{"formula": "Li2Rh3Al5", "sg": "I4/m", "xc": "DFT-PBEsol", "cell volume per atom [Å3/atom]": 13}
{"formula": "Ta3SbS6", "sg": "P-62m, #189", "xc": "DFT-r2SCAN", "cell volume per atom [Å3/atom]": 20}
{"formula": "MgCdI4", "sg": "I-4", "xc": "DFT-r2SCAN", "cell volume per atom [Å3/atom]": 43}
{"formula": "Al3LiH", "sg": "P4/nmm, #129", "xc": "DFT-r2SCAN", "cell volume per atom [Å3/atom]": 14}
{"formula": "2H-ScCuO2", "sg": "P63/mmc, #194", "xc": "r²SCAN+rVV10", "cell volume per atom [Å3/atom]": 13, "expt.": "volume 12.79 Å³/atom (250 K, diffraction)"}
{"formula": "SnSr3S4", "sg": "Pmm2, #25", "xc": "r²SCAN+rVV10", "cell volume per atom [Å3/atom]": 27}
{"formula": "Ni4NaO5", "sg": "R-3m, #166", "xc": "DFT-r2SCAN", "cell volume per atom [Å3/atom]": 9}
{"formula": "Cu2HgGeSeS3", "sg": "Cm", "xc": "r²SCAN+rVV10", "cell volume per atom [Å3/atom]": 20}
{"formula": "Mg23Sr6Li", "sg": "Fm-3m, #225", "xc": "DFT-r2SCAN", "cell volume per atom [Å3/atom]": 28}
{"formula": "Ga9AuPt8Ta8Hf", "sg": "P31m, #157", "xc": "DFT-r2SCAN", "cell volume per atom [Å3/atom]": 18}
{"formula": "TcNb5Ge4", "sg": "P4/m, #83", "xc": "DFT-r2SCAN", "cell volume per atom [Å3/atom]": 16}
{"formula": "Hf3CaS6", "sg": "C2/m, #12", "xc": "r²SCAN+rVV10", "cell volume per atom [Å3/atom]": 22}
{"formula": "YCaSbS", "sg": "R3m, #160", "xc": "rev-vdW-DF2", "cell volume per atom [Å3/atom]": 26}
{"formula": "CoKO2", "sg": "P21/c, #14", "xc": "r²SCAN+U+rVV10", "cell volume per atom [Å3/atom]": 16, "expt.": "CoKO2 (P4/nmm): volume 14.36 Å³/atom (diffraction)"}
{"formula": "Ta2Ru4ZnSi", "sg": "P4/mmm", "xc": "r²SCAN+rVV10", "cell volume per atom [Å3/atom]": 14}
{"formula": "CsAsOF2", "sg": "P212121, #19", "xc": "DFT-r2SCAN", "cell volume per atom [Å3/atom]": 21}
{"formula": "SnCaTe2", "sg": "Pm, #6", "xc": "r²SCAN+rVV10", "cell volume per atom [Å3/atom]": 32}
{"formula": "V4TiC5", "sg": "R-3m, #166", "xc": "DFT-r2SCAN", "cell volume per atom [Å3/atom]": 9}
{"formula": "SnIrOsTa2Sb", "sg": "R3m, #160", "xc": "r²SCAN+rVV10", "cell volume per atom [Å3/atom]": 20}
{"formula": "AlTaSi", "sg": "Cmcm, #63", "xc": "r²SCAN+D4", "cell volume per atom [Å3/atom]": 15}
{"formula": "AlSi4C4N", "sg": "R3m, #160", "xc": "DFT-r2SCAN", "cell volume per atom [Å3/atom]": 10}
{"formula": "NbTiSi2Te2", "sg": "P4mm, #99", "xc": "r²SCAN+rVV10", "cell volume per atom [Å3/atom]": 21}
{"formula": "HfTi2O6", "sg": "I41/amd", "xc": "r²SCAN+rVV10", "cell volume per atom [Å3/atom]": 12}
{"formula": "Gd2AsO2", "sg": "P-1, #2", "xc": "DFT-r2SCAN", "cell volume per atom [Å3/atom]": 20}